HSE06 gives CsAu(OH)2 in P1 a calculated E<sub>g</sub>^dir of 4.93 eV and a calculated band-gap energy (incl. SOC) of 4.67 eV.
r2SCAN+rVV10 predicts that La<sub>4</sub>Ge<sub>3</sub>S<sub>12</sub> in R3c has a crystallographic density D<sub>x</sub> of 4.34 g/cm3, an energy above the convex hull of competing phases of -5 meV atom⁻¹ and an atomization energy per atom of 5.05 eV per atom. Experimentally, La4Ge3S12 (R3c) has a density of 4.36 g/cm³ (rhombohedral, hexagonal axes, calculated from X-ray cell).
r2SCAN+rVV10 gives actinium aluminum iodide (Ac<sub>2</sub>Al<sub>2</sub>I) in P-3m1 a crystallographic density D<sub>x</sub> of 5.97 g/cm3 and an atomization energy per atom of 4.09 eV per atom.
HSE06 gives Sr<sub>2</sub>Hg<sub>2</sub>PbBi intermetallic in P3m1 an E<sub>f</sub> of -0.56 eV per atom.
r2SCAN+rVV10 gives Li<sub>2</sub>Si<sub>5</sub>O<sub>11</sub> in Aem2 a V/N of 12.2 A^3/atom.
a calculation of effective masses (r2SCAN on HSE06's structure, without spin-orbit coupling) gives half-Heusler LiMgSb an avg. m<sub>h</sub>* of 0.47 mₑ, a conduction-band density of states effective mass of 0.67 mₑ, an electron effective mass in the lightest direction of 0.31 mₑ, an electron effective mass in the heaviest direction of 0.31 mₑ, an energy separation to the next conduction band at the CBM of 0.99 eV and a hole density-of-states effective mass of 1.84 mₑ.
r2SCAN+U predicts that magnesium molybdenum oxide (Mg<sub>3</sub>MoO<sub>6</sub>) in R-3 has an incompressibility of 146 GPa.
GGA-PBEsol gives lithium molybdenum palladium silicide (Li<sub>4</sub>MoPdSi<sub>2</sub>) in P-4m2 an E<sub>f</sub> of -0.36 eV per atom.
r2SCAN+rVV10 gives barium tin iodide (BaSn<sub>3</sub>I<sub>8</sub>) in R-3m (remark: without LO-TO splitting) a highest Γ-point phonon frequency of 147 cm⁻¹.
PBEsol, fully quasi-harmonic gives strontium osmium silicide (SrOsSi<sub>3</sub>) in I4mm a mean linear thermal expansion coefficient at 300 K (full QHA, PBEsol) of 11.5 ×10⁻⁶ K⁻¹.
r²SCAN gives Mg<sub>6</sub>COF<sub>6</sub> in Fm-3m a crystallographic density D<sub>x</sub> of 3.06 g/cm3, an energy above the convex hull of competing phases of 166 meV atom⁻¹ and an atomization energy per atom of 4.58 eV per atom.
GGA-PBE gives CrB-type CaSi in Cmcm an E<sub>f</sub> of -0.54 eV per atom. Measurements on it find a formation enthalpy of -99.2 kJ/mol (give or take 0.023, at 298 K, from vapour pressures by Knudsen effusion).
r2SCAN with the coupling to phonons predicts that Th<sub>2</sub>Hg intermetallic in I4/mcm has a r2SCAN Sommerfeld coefficient of 11.76 mJ/(mol K²).
r2SCAN+rVV10 predicts that rubidium selenide (RbSe) in P-62m has an E<sub>f</sub> of -1.10 eV per atom.
r2SCAN+D4 predicts that copper iodide (Cu<sub>3</sub>I<sub>4</sub>) in P-43m has a total magnetic moment per atom of 0.00 μB/atom.
r²SCAN predicts that Li6CaBr8 in Fm-3m has a crystallographic density D<sub>x</sub> of 3.46 g/cm3, an energy above the convex hull of competing phases of 23 meV atom⁻¹ and an atomization energy per atom of 3.31 eV per atom.
r²SCAN gives K<sub>2</sub>Tl<sub>2</sub>SiTe<sub>4</sub> in C2/c an E<sub>f</sub> of -0.64 eV per atom.
r2SCAN+rVV10 predicts that BaSbH in Imm2 has an E<sub>f</sub> of -0.70 eV per atom.
the Bethe-Salpeter equation (on r2SCAN's bands, from G0W0's gap) predicts that KH2PO4 in Fdd2 (gap: G0W0) has a calculated first bright exciton energy (based on the G0W0 gap) of 8.24 eV.
optB86b-vdW gives titanium tantalum selenide (TiTa<sub>2</sub>Se<sub>6</sub>) in P-31m an E<sub>f</sub> of -0.92 eV per atom.
r²SCAN predicts that Ti3Pt5 in Ibam has an E<sub>f</sub> of -1.03 eV per atom.
r²SCAN predicts that thallium lutetium fluoride (TlLuF<sub>6</sub>) in R-3 has a crystallographic density D<sub>x</sub> of 6.03 g/cm3, an energy above the convex hull of competing phases of 67 meV atom⁻¹ and an atomization energy per atom of 4.59 eV per atom.
r²SCAN predicts that NaGaS2 in I4/mcm has a crystallographic density D<sub>x</sub> of 3.23 g/cm3, an energy above the convex hull of competing phases of 39 meV atom⁻¹ and an atomization energy per atom of 3.55 eV per atom.
r²SCAN gives sodium platinum silicide (NaPtSi<sub>3</sub>) in I4mm a crystallographic density D<sub>x</sub> of 5.85 g/cm3, an energy above the convex hull of competing phases of 69 meV atom⁻¹, an atomization energy per atom of 4.47 eV per atom and a density of states at the Fermi level of 0.39 per eV per atom.
r²SCAN predicts that Cs<sub>3</sub>ZnAsO in P6<sub>3</sub>mc has a crystallographic density D<sub>x</sub> of 3.63 g/cm3, an energy above the convex hull of competing phases of 81 meV atom⁻¹ and an atomization energy per atom of 2.40 eV per atom.
PBEsol with the coupling to phonons gives RaAcAu₃Pb in P3m1, trigonal an electronic specific heat coefficient γ of 8.96 mJ/(mol K²).
HSE06 predicts that barium beryllium aluminum iodide (BaBeAlI<sub>7</sub>) in P1 has a calculated E<sub>g</sub>^dir of 3.84 eV and a calculated band-gap energy (incl. SOC) of 3.65 eV.
r²SCAN gives barium platinum phosphide (BaPtP) in P-6m2 a V/N of 24.2 A^3/atom.
GGA-PBEsol predicts that cesium palladium selenide (Cs<sub>2</sub>PdSe<sub>2</sub>) in Immm has an E<sub>f</sub> of -0.91 eV per atom.
HSE06 gives lithium aluminum niobium oxide (Li<sub>3</sub>Al<sub>2</sub>Nb<sub>3</sub>O<sub>12</sub>) in R3 a calculated E<sub>g</sub> of 4.70 eV.
r²SCAN predicts that strontium zinc phosphide (SrZn<sub>2</sub>P<sub>2</sub>) in P-3m1 has a r2SCAN high-frequency relative permittivity of 9.52.
r2SCAN+rVV10 gives YSbBr<sub>6</sub> in R-3 an E<sub>f</sub> of -1.35 eV per atom.